Simulation summary

Crystal	Symmetry	Case	Functional	Volume [Å³/atom]	expt.
cubic InN8Zr7	Fm-3m	-	r2SCAN	12.2	-
cubic yttrium platinum antimonide (YPtSb)	F-43m	-	r2SCAN+rVV10	23.5	volume = 23.05 Å³/atom (diffraction)
monoclinic Sc2Te4Zr	C2/m	-	r2SCAN	28.7	-
perovskite GdO3V	-	-	r2SCAN+U	11.5	-
Li8YMg48Sc7O64	I4/mmm	-	r2SCAN	9.4	-
stannite-type CZGS	-	-	HSE06	18.9	-
triclinic Li8NbO6	P-1	-	r2SCAN	8.6	-
gallium-I	-	no spin	r2SCAN+rVV10	18.9	Ga (Cmce): volume = 19.47 Å³/atom (diffraction)
monoclinic InSbSe	P21/m	-	r2SCAN+rVV10	29.2	-
YNb15B16	Cmm2	-	r2SCAN	11.7	-
orthorhombic NdPtSn	Pnma	-	r2SCAN	23.2	-
tetragonal MoNb3	P4/mmm	-	r2SCAN	17.3	-